Simulation summary

## B1 C1 Co2 Fe2 (#6), +3% strain along [100], no Poisson relaxation
DFT (PBEsol) results
computed E_gap: 0.0 eV

## Ge1 N8 Si5 (#82), (110) in-plane biaxial strain of +1%
HSE06@PBE results
computed E_gap: 4.9 eV

## LiZn (P4/mmm)
DFT (PBEsol) results
remark: doubtful
volume per atom: 14 Å³ per atom
experimental value: LiZn (Fd-3m): volume 15.14 Å³/atom (diffraction)

## MnS (R-3m), +0.8% biaxial strain in the (0001) plane
DFT (PBE) results
maximum local spin moment: 4.091 μ_B
experimental value: unstrained MnS (α, Fm-3m): ordered moment 5 μB (for Mn, 4.2 K)

## TaSiC2 (P3m1)
DFT (PBE) results
remark: doubtful
near-Fermi-level density of states (DOS, window half-width ≈ 0.4 eV): 0.190 states/eV per atom

## Mn3 Se2 (#99)
DFT (PBEsol) results
magnetization M: 1.2 Bohr magnetons per atom

## Mg1 O4 Zn3 (#156), ε_[0001] = -1%, uniaxial
DFT (PBE) results
volume per atom: 12 Å³ per atom

## InCuGa2O4 (P-6m2), +3.38% shear strain between [0001] and [11-20]
DFT (PBEsol) results
strain energy per atom: 1.555 meV per atom
tangential stress: 1.256 GPa

## BaAlGe (P-6m2), +1.5% biaxial strain in the (0001) plane
DFT (PBEsol) results
lowest optical phonon frequency at Γ (imaginary shown as negative): 45.84 1/cm

## chalcopyrite LiGaTe2 (#122)
DFT (PBE) results
volume per atom: 31 Å³ per atom

## Cd3TeO6 (P21/c), +3% biaxial strain in the (010) plane
PET-MAD-S 1.6 (machine-learned potential) results
strain energy per atom: 13.55 meV per atom
half-trace of the in-plane stress tensor (compression negative): 5.551 GPa

## zinc-blende AlAs (F-43m), -3% biaxial strain in the (110) plane
DFT (PBEsol) results
computed E_gap: 0.8 eV
experimental value: unstrained AlAs (zincblende, F-43m): band gap 2.23 eV (0 K)

## As1 Ga4 P2 Sb1 (#111)
DFT (LDA) results
remark: doubtful: the gap is so narrow that the bands may be inverted
harmonic average of the effective mass of holes over crystal directions: 0.082 m_0

## Lu1 O9 Ta3 (#11), (100) in-plane biaxial strain of -1.5%
DFT (r2SCAN) results
strain energy per atom: 6.102 meV per atom
half-trace of the in-plane stress tensor (compression negative): -5.004 GPa

## Ge2 Sc2 Te5 (#164), (11-20) in-plane biaxial strain of -1%
r²SCAN+rVV10 results
lattice parameter a: 4.145 angstrom
unit cell dimension c: 16.91 angstrom
volumetric mass density: 5.719 g/cm3
mean nearest-neighbor separation: 2.893 angstrom
distance from scandium to the closest atom in its first coordination shell: 2.829 angstrom
distance from Sc to its farthest first-shell neighbor: 3.074 angstrom

## HfVO4 (Pmc21), -0.5% uniaxial strain along [001]
DFT (LDA) results
near-Fermi-level density of states (DOS, window half-width ≈ 0.4 eV): 0.297 states/eV per atom
maximum local spin moment: 0.800 μ_B

## Nb1 S1 Se1 (#187)
DFT (LDA) results
near-Fermi-level density of states (DOS, window half-width ≈ 0.2 eV): 0.892 states/eV per atom

## Mg2 S6 Ti1 Zr1 (#146)
DFT (PBE) results
effective mass of electrons: 1.39 m_0

## Fe3 Ni2 (#12), ε_[001] = -2.25%, uniaxial
PW91 results
magnetization M: 1.7 Bohr magnetons per atom
experimental value: unstrained Fe0.6Ni0.4 (alloy, Fm-3m): saturation moment per atom 1.8 μB (experimental value quoted from Swartzendruber et al.)

## Hg1 S1 Te1 Zn1 (#25), +1.6% (001) biaxial strain, out-of-plane dimension fixed
Stillinger-Weber (force field) results
remark: without LO-TO splitting
highest Γ-point phonon frequency: 406 1/cm

## Al1 Ga1 S3 (#9), (001) in-plane biaxial strain of -1.5%
GLLB-SC results
effective mass of electrons: 0.39 m_0

## Mg7ZnO8 (P2/m), at 4.5 GPa
rigid-ion Morse (force field) results
volume per atom: 9 Å³ per atom

## WMo3O12 (Pm), +2.4% biaxial strain in the (001) plane, other dimensions held
rVV10 results
remark: without LO-TO splitting
highest Γ-point phonon frequency: 1000 1/cm

## Mo1 W1 (#67), +1.6% (001) biaxial strain, out-of-plane dimension fixed
EAM (force field) results
remark: without LO-TO splitting
highest Γ-point phonon frequency: 260 1/cm

## Mo1 Sb1 (#221)
DFT (r2SCAN) results
second-order elastic constant C44: 88.42 GPa
ν_VRH: 0.276
polycrystalline longitudinal sound velocity: 5.421 km s⁻¹
S-wave velocity of the polycrystalline material: 3.016 km s⁻¹
Debye characteristic temperature from elastic data: 381.3 K

## Nb1 Si4 Ti2 V1 (#47), at 2.5 GPa
DFT (r2SCAN) results
near-Fermi-level density of states (DOS, window half-width ≈ 0.2 eV): 0.551 states/eV per atom

## Al1 In3 N1 Sb3 (#25), (001) in-plane biaxial strain of +1%
PBE+D3(BJ) results
near-Fermi-level density of states (DOS, window half-width ≈ 0.2 eV): 0.180 states/eV per atom
strain energy per atom: 0.867 meV per atom
half-trace of the in-plane stress tensor (compression negative): 0.622 GPa

## DySnPBr (R3m)
rVV10 results
volumetric mass density: 5.608 g/cm3
mean nearest-neighbor separation: 2.850 angstrom
lattice parameter a: 4.120 angstrom
unit cell dimension c: 23.70 angstrom
mean Dy-site bond distance (CN = 6): 2.931 angstrom

## Ru3 Si2 Y1 (#191), (10-10) in-plane biaxial strain of +1.5%
DFT (PBEsol) results
computed E_gap: 0.0 eV

## Se4 Sn1 W1 (#10), at 2 GPa
DFT (PBE) results
near-Fermi-level density of states (DOS, window half-width ≈ 0.2 eV): 0.394 states/eV per atom

## Co1 Fe1 Ni2 (#25), (100) in-plane biaxial strain of -2.4%
DFT (PBEsol) results
lattice parameter a: 3.572 angstrom
lattice constant b: 3.423 angstrom
unit cell dimension c: 10.15 angstrom
volumetric mass density: 9.314 g/cm3
mean nearest-neighbor separation: 2.399 angstrom
distance from nickel to the closest atom in its first coordination shell: 2.392 angstrom

## Cu1 Li2 O2 Rb1 (#107)
DFT (PBEsol) results
volumetric mass density: 3.954 g/cm3
mean nearest-neighbor separation: 2.043 angstrom
lattice parameter a: 3.965 angstrom
unit cell dimension c: 10.41 angstrom
mean Rb-site bond distance (CN = 13): 2.935 angstrom